DFT results

MACE-MPA-0 (machine-learned potential) gives Nb2Ni2SiGe (Imma, orthorhombic) a Hill-averaged shear modulus G_H of 82.58 GPa, an E_VRH of 216.9 GPa, a highest zone-center phonon frequency of the computed cell of 389.4 cm^-1, a ΔE_mix vs. P4/nmm NbNiSi and P4/nmm NbNiGe of 2.920 meV per atom, a ν_VRH of 0.314 and a polycrystalline longitudinal sound velocity of 6.209 km/s.
DFT-PBEsol gives Sc2MnAuC (P4/mmm) (at 6 GPa) (remark: not the ground state) a theoretical energy band gap of 0.00 eV.
DFT (LDA) predicts that HfTiPtS6 (P3m1, trigonal) has a V/N of 18.6 Å3/atom.
DFT (LDA) predicts that CuAlF5 (Immm, orthorhombic) has a magnetic moment per atom of 0.01 Bohr magnetons per atom.
DFT-PBEsol gives Cs2K3NaH4F2 (C2) an electron band mass of 0.75 m_e.
DFT (r2SCAN) predicts that InWO4 (Cmmm, orthorhombic) has a mass per unit volume of 8.280 g cm⁻³, a ⟨d_NN⟩ of 1.984 Å, an a-axis length of 6.781 Å, a cell parameter along the b axis of 7.007 Å, a c lattice constant of 3.062 Å and a ⟨d⟩ from the In site to its 6 NNs of 2.145 Å.
DFT-PBEsol predicts that YTi2InC (P4/mmm) has a V/N of 17.4 Å3/atom.
PET-MAD-S 1.6 (machine-learned potential) gives B5P3AsSb (R3m, rhombohedral) a Hill-averaged shear modulus G_H of 128.6 GPa, an E_VRH of 299.7 GPa, an elastic stiffness c11 of 332.9 GPa, an elastic stiffness c12 of 67.98 GPa, an elastic stiffness c13 of 42.18 GPa and an elastic stiffness c33 of 372.1 GPa.
MEAM (force field) gives Si3C2 (Cm) (+1.6% biaxial strain in the (001) plane) (remark: doubtful: it relaxed to a cell whose proportions differ from the given one's by over 8%) a strain energy of 0.519 meV per atom and a mean in-plane normal stress in the tension-positive convention of 2.836 GPa.
DFT (r2SCAN) gives Ti2InO (P63/mmc) a mass per unit volume of 6.610 g cm⁻³, a ⟨d_NN⟩ of 2.335 Å, an a-axis length of 3.024 Å, a c lattice constant of 14.37 Å and a ⟨d⟩ from the O site to its 6 NNs of 2.133 Å.
EAM (force field) gives Ti2TaW5 (C2/m) an incompressibility of 222 GPa.
r2SCAN+SOC predicts that La2Au (Pnnm) (on the lattice of La2Ir) has a density of electronic states g(E) within roughly 0.4 eV on either side of the Fermi level of 1.391 states/eV per atom.
DFT-PBEsol gives ordered Ge0.625Si0.375 (Pm, monoclinic) (ε_biax = +3.6% in the (001) plane, all other strains zero) (remark: without LO-TO splitting) a highest-frequency Γ mode without LO–TO splitting of 372 cm^-1.
hybrid DFT (HSE06) gives Al4GaSb4As (Imm2, orthorhombic) an electron band mass of 0.14 m_e.
DFT-PBEsol predicts that In8PAs6Sb (R3m, rhombohedral) has an incompressibility of 55 GPa.
DFT (r2SCAN) gives Ba2Mg2SeS3 (Pmm2, orthorhombic) (+2% [001] uniaxial strain) a total (electronic + ionic) dielectric constant of 13.2.
r2SCAN+D3(BJ) predicts that alpha-vanadium(V) oxide (Pmmn, orthorhombic) (ε_biax = +3% in the (100) plane, all other strains zero) has a strain energy of 11.54 meV per atom and a mean in-plane normal stress in the tension-positive convention of 4.548 GPa.
DFT (r2SCAN) gives ordered Sn0.5Ge0.5O2 (Pmn21, orthorhombic) a frequency of the lowest Γ-point optical mode (negative values denote imaginary frequencies) of 122.9 cm^-1, a directionally averaged lattice thermal conductivity κ_L at 300 K of 22.67 W/m·K and a κ_l,avg (300 K, no isotope scattering) of 23.42 W/m·K.
PET-MAD-S 1.6 (machine-learned potential) gives ZrPt5Sb (P4/mmm, tetragonal) (remark: without LO-TO splitting) a highest-frequency Γ mode without LO–TO splitting of 202 cm^-1.
r2SCAN+D3(BJ) predicts that TeS2 (C2) (+2.25% shear strain between [001] and [010]) (remark: doubtful: it relaxed to a cell whose proportions differ from the given one's by over 8%; without LO-TO splitting) has a highest-frequency Γ mode without LO–TO splitting of 417 cm^-1.
HISS predicts that InScGaAl2N5 (Cm, monoclinic) has a theoretical energy band gap of 3.93 eV.
PET-OMat-S (machine-learned potential) gives KNaLiP (R3m) an elastic stiffness c44 of 5.85 GPa, a ν_VRH of 0.240, a polycrystalline longitudinal sound velocity of 4.490 km/s, a transverse sound velocity v_t of the polycrystalline aggregate of 2.626 km/s and a Θ_D (elastic) of 289.8 K.
HLE17 gives ordered In0.5Al0.5P (R3m, rhombohedral) ((11-20)-plane biaxial strain: +2%) a theoretical minimum direct band gap of 1.480 eV. In the lab, In0.5Al0.5P (zincblende random alloy, F-43m) shows a smallest direct gap of 2.6 eV (film, low-temperature optical absorption).
DFT (r2SCAN) predicts that Al3SbAs2 (I-4m2) has a mass per unit volume of 3.907 g cm⁻³, a ⟨d_NN⟩ of 2.509 Å, an a-axis length of 4.137 Å, a c lattice constant of 17.51 Å and a ⟨d⟩ from the Sb site to its 4 NNs of 2.626 Å.